BiFeO6Pb2(010) surface (C2/m), film thickness 11.3 Å; PBEsol (remark: not the ground state); electron affinity χ: 5.0 eV
AuNiSn3(110) surface (P2_1/c), film thickness 9.2 Å; PBEsol; calculated band gap: 0.0 eV
La2MgY (I-4m2), neutral interstitial oxygen atom, 36-atom supercell; PBEsol; density of states within about 0.4 eV of the Fermi energy: 1.383 states/eV per atom
PtRu4(10-10) surface (P6_3/mmc), film thickness 7.0 Å; HSE06 (remark: doubtful: it includes the strain energy of another functional's geometry); specific surface energy: 2.8 J m⁻²
Cu5Zn2Al (I4/mmm), (100) surface, 5.6 Å film; HSE06; calculated band gap: 0.0 eV
AlNiRuTi (Pmmm), iridium-for-ruthenium substitution, 1 of 8 replaced; PBEsol; density of states within about 0.4 eV of the Fermi energy: 0.698 states/eV per atom
Ni3Cu (C2/m), (010) surface, 4.9 Å film; HISS (remark: doubtful: it includes the strain energy of another functional's geometry); specific surface energy: 1.7 J m⁻²
Mg5VO6 (C2/m); HSEsol; largest local spin magnetic moment μ_spin: 2.623 μ_B
Hg2Zn2S3Se (Cm); SevenNet-0 (machine-learned potential); V/N: 24 Å³ per atom
ClTl (Fm-3m); MACE-MPA-0 (machine-learned potential); V/N: 35 Å³ per atom [measured: ClTl (Pm-3m): volume = 29.68 Å³/atom (diffraction)]
Cu2SSe3SiZn(010) surface (Cm), film thickness 7.7 Å; r²SCAN+rVV10; specific surface energy: 0.7 J m⁻²
CuFePd2(110) surface (P4/mmm), film thickness 5.8 Å; HSE06 (remark: doubtful: the cells may be in different spin or electronic states, so their differences needn't come from the stated change); work function: 4.4 eV
ordered In0.75Ga0.25P0.5Sb0.5(11-20) surface (R3m), film thickness 10.8 Å; r²SCAN+D3(BJ)-ATM; E_vac − E_VBM: 5.0 eV
AuRuTa (I4mm), nickel-for-gold substitution, 1 of 9 replaced; TPSS (remark: doubtful: it includes the strain energy of another functional's geometry); substitutional energy: 0.3 eV
YIn6, (100) film, about 10 Å thick; PBEsol (remark: doubtful); density of states within about 0.2 eV of the Fermi energy: 0.534 states/eV per atom
Ti3Ni4Si4 (C2/m), Hf substituting for Ti (6-fold site), 1 in 9; HSE06; calculated energy separation between the highest filled and lowest empty states: 0.000 eV
Cu3LaPtY3 (Pmm2); PBEsol; density of states within about 0.4 eV of the Fermi energy: 0.809 states/eV per atom; Hill-averaged shear modulus GH: 22.34 GPa; isotropic Young's modulus in the Voigt–Reuss–Hill (VRH) scheme: 61.02 GPa; highest phonon frequency at q = 0 for the cell used in the calculation: 170.5 cm^-1; energy relative to the composition-weighted average of Y4PtCu3 and La4PtCu3 in their Pmm2 forms: 8.391 meV/atom; Poisson's ratio (Hill): 0.366
Mg5MnS6 (C2/m); r²SCAN+rVV10; largest local spin magnetic moment μ_spin: 4.495 μ_B
Mg3ZnHgSTe4 (Cm); r2SCAN (remark: doubtful: the cell and its end members may not have kept one structure); energy relative to the composition-weighted average of Mg3Zn2STe4 and Mg3Hg2STe4 in their R3m forms: -3.603 meV/atom
Pd5Ti3 (P4/mmm), iridium-for-titanium substitution (next to 9 Pd and 5 Ti), 1 of 12 replaced; vdW-DF2; density of states within about 0.4 eV of the Fermi energy: 0.711 states/eV per atom
Cu5Sc6Zn(010) surface (Cmmm), film thickness 13.7 Å; PET-MAD-S 1.6 (machine-learned potential); specific surface energy: 1.4 J m⁻²
ordered Hf0.75Ti0.25Se1.5Te0.5 (P2/m); SCAN+rVV10; density of states within about 0.4 eV of the Fermi energy: 0.277 states/eV per atom
CN6Ti7 (C2/m), neutral missing titanium atom (site 4 of 4), 42-atom supercell; r2SCAN; mean outward relaxation of the nearest neighbours around the defect: 0.078 angstrom; displacement d_max of the most displaced host atom: 0.115 angstrom
Sc2MoO6 (P42/mnm); PBEsol; lowest ω_opt(Γ) (< 0 if imaginary): 51.80 cm^-1
ordered Sc2AgIn0.5Al0.5(10-10) surface (R-3m), film thickness 7.0 Å; r2SCAN; density of states within about 0.2 eV of the Fermi energy: 0.892 states/eV per atom
BaCuSn (P-6m2), Ni substituting for Cu, 1 in 8; MACE-MPA-0 (machine-learned potential); substitutional energy: 0.0 eV
GdOCl (P4/nmm), (100) surface, 7.8 Å film; r2SCAN; E_vac − E_VBM: 6.2 eV
V5Co8 (R-3m), (10-11) surface, 7.8 Å film; MEAM (force field); specific surface energy: 2.3 J m⁻²
AlCuTe2, neutral missing tellurium atom (site 1 of 2) in a sheet, 36-atom supercell; r²SCAN+D3(BJ); E_vac − E_VBM: 4.8 eV
Cl3LiZn, neutral missing chlorine atom (4-fold site) in a sheet, 40-atom supercell; r2SCAN (remark: doubtful); electron affinity χ: 3.7 eV
BaVSn2F8 (P-1), (110) surface, 10.4 Å film; PBEsol; specific surface energy: 0.1 J m⁻²
Ni6AlTe2 (Cm), neutral Al vacancy, 36-atom cell; PBEsol; density of states within about 0.4 eV of the Fermi energy: 0.966 states/eV per atom